rev-vdW-DF2 gives a sheet of SnGeSe2 (P21/m) (4 layers) an ionization energy of 4.88 eV.
DFT-LDA gives the (110) surface of zinc-blende GaP (F-43m) (11.5 Å film) an ionization energy of 5.50 eV. When it is measured, the ionisation energy is 5.95 eV ((110) face).
PW91 gives a freestanding sheet of MoSe2 an ionization energy of 5.40 eV.
HSE06@PBE gives a neutral S-on-Mo antisite in a sheet of MoS2 (under +1.5% of biaxial strain in its plane, 36-atom cell) an ionization energy of 5.63 eV.
DFT (PBEsol) gives a (100)-oriented GeSi5 surface (Imm2, No. 44) (7.8 Å thick hydrogen-passivated film) an ionization energy of 4.60 eV.
DFT (r2SCAN) gives a (11-20)-oriented AlGaNP surface (P3m1, No. 156) (3.5 Å slab) an ionization energy of 5.88 eV.
HSE06@PBE predicts that a (100)-oriented monoclinic NaN3 surface (17.7 Å slab) has an ionization energy of 6.28 eV.
HSEsol predicts that a freestanding sheet of MoWS3Se (Pm, No. 6) (number of layers: 1) (remark: doubtful) has an ionization energy of 6.30 eV.
DFT (r2SCAN) predicts that the (001) surface of karrooite (MgTi2O5) (Cmcm) (15.0 Å film) has an ionization energy of 6.34 eV.
DFT (r2SCAN) predicts that a (110)-oriented chalcopyrite CdGeP2 surface (I-42d, No. 122) (6.1 Å slab) has an ionization energy of 5.58 eV.
HSEsol predicts that a freestanding sheet of SnGeSb4Te8 (C2/m, No. 12) (2-layer) has an ionization energy of 4.82 eV.
DFT (PBEsol) predicts that a (11-20)-oriented ZnHgSSe surface (R3m, No. 160) (6.1 Å slab) has an ionization energy of 5.67 eV.
optB86b-vdW gives a freestanding sheet of ε-InSe (3-layer) an ionization energy of 5.63 eV.
DFT (PBEsol) gives a (010)-oriented AlIn2N3 surface (Imm2, No. 44) (10.2 Å slab) an ionization energy of 5.16 eV.
WC predicts that a (010)-oriented SnSi5 surface (Imm2, No. 44) (17.8 Å thick hydrogen-passivated film) has an ionization energy of 4.17 eV.
hybrid DFT (HSE06) predicts that a neutral Hf vacancy (V_{Hf}) (next to 5 S and 1 Se) in a sheet of Hf2S3Se (36 atoms/cell) (remark: doubtful) has an ionization energy of 6.96 eV.
DFT-LDA gives a (11-20)-oriented ZnMgSe2 surface (P3m1, No. 156) (4.1 Å slab) an ionization energy of 6.48 eV.
DFT (PBE) gives a (110)-oriented film of CdS (slab thickness of about 15 Å) an ionization energy of 5.98 eV.
HSE06@PBE predicts that a (010)-oriented AlGa3As4 surface (Cm, No. 8) (4.1 Å slab) has an ionization energy of 5.73 eV.
DFT (PBE) predicts that a freestanding sheet of BiSbTe3 has an ionization energy of 5.20 eV.
DFT (PBEsol) gives a (010)-oriented Ge2STe surface (Cm, No. 8) (6.0 Å slab) an ionization energy of 4.81 eV.
PBEsol+D3(BJ) predicts that I substituting for Br (I_{Br}) in a sheet of AuBr (1 in every 18 substituted) (remark: doubtful) has an ionization energy of 5.24 eV.
PBE0@PBE gives a (111)-oriented SnCs2I6 double perovskite surface (7.0 Å slab) an ionization energy of 6.86 eV. In the lab, SnCs2I6 (Fm-3m) shows an ionisation energy of 5.94 eV (powder, 300 K, UPS).
DFT-LDA predicts that a freestanding sheet of bulk Janus 3R-MoSSe (2-layer) (remark: doubtful) has an ionization energy of 5.93 eV.
DFT (PBEsol) gives a (010)-oriented RbBSe3 surface (P21/c, No. 14) (12.3 Å slab) an ionization energy of 3.80 eV.
DFT (PBEsol) gives the (100) surface of YScInN3 (C2/m) (14.7 Å film) an ionization energy of 3.21 eV.
hybrid DFT (HSE06) gives the (100) face of low cristobalite (SiO2) (10.1 Å slab) an ionization energy of 8.16 eV. Experiment gives SiO2 (amorphous) an ionisation energy of 9.4 eV.
HSE06@PBE predicts that a freestanding sheet of CdBrI (P3m1, No. 156) (4-layer) (remark: doubtful) has an ionization energy of 7.08 eV.
DFT (PBE) gives a (100)-oriented orthorhombic ZnGeN2 surface (13.6 Å slab) an ionization energy of 5.49 eV.
DFT (PBEsol) predicts that a freestanding sheet of Ga2Al2Te2SeS (remark: doubtful) has an ionization energy of 4.97 eV.
DFT (PBE) gives a (100)-oriented Ga3As2Bi surface (I-4m2, No. 119) (8.5 Å slab) an ionization energy of 4.28 eV.
SCAN gives a (110)-oriented diamond cubic Si surface (7.7 Å thick hydrogen-passivated film) an ionization energy of 4.96 eV.